DFT results

## NbI3 (niobium(III) iodide) [No. 193]
r2SCAN+rVV10 results
spin polarisation of the current along its most favourable direction: 0.0 %
maximum altermagnetic spin splitting: 0.00 eV
average altermagnetic (AM) splitting of opposite-spin bands: 0.000 eV
energy of the lowest non-altermagnetic order relative to the lowest altermagnetic order: -32.4 meV per magnetic atom

## B2 MgPd, compare: elements
RPBE results
volume V from the Hammer–Hansen–Nørskov functional (RPBE): 16.74 Å³/atom
formation energy computed using the RPBE functional: -0.711 eV per atom
measured: volume = 15.78 Å³/atom (diffraction)

## Sr3Ga2As4 [C2/c]
HSEsol results
calculated minimum vertical gap between the valence and conduction bands: 1.42 eV
density: 4.92 g/cm^3
energy above the lowest-energy combination of other phases: -8 meV atom⁻¹
measured: density = 4.847 g/cm³ (single crystal, 200 K, calculated from X-ray cell)

## K2LiCoCl6 [No. 12]
HSE results
calculated energy gap: 3.3 eV

## Ta2MoRh [No. 225]
the learned potential PET-MAD, at its own relaxed structure and not DFT's results
average atomic volume calculated with a machine-learning force field (MLFF): 16.11 Å³/atom
E_f (MLIP): -0.381 eV per atom
ΔE above competing phases (ML potential): -81 meV atom⁻¹

## Ba2InNbO6 (barium indium niobate) [No. 225]
HSE results
calculated energy gap: 5.1 eV

## Na2Mn5F12 [No. 1]
r²SCAN results
heat of formation: -2.9 eV per atom

## Li2AuSb [No. 15]
HSEsol results
magnetic moment per atom: 0.0 μ_B/atom

## Pb5Bi2O8 [No. 1]
r2SCAN+rVV10 results
mean atomic volume: 19 Å³/atom

## Na3AlAs2 [No. 72]
r2SCAN+rVV10 results
mean atomic volume: 24 Å³/atom

## NdPbSb2 [Pmmn]
r2SCAN+rVV10 results
remark: 4f moments left out
magnetic moment per atom: 0.0 μ_B/atom

## Na2CO3 [P63/mmc]
r²SCAN results
heat of formation: -1.9 eV per atom
measured: Na2CO3 (C2/m): formation enthalpy = -1130.7 kJ/mol, or -1.9531 eV/atom (298.15 K)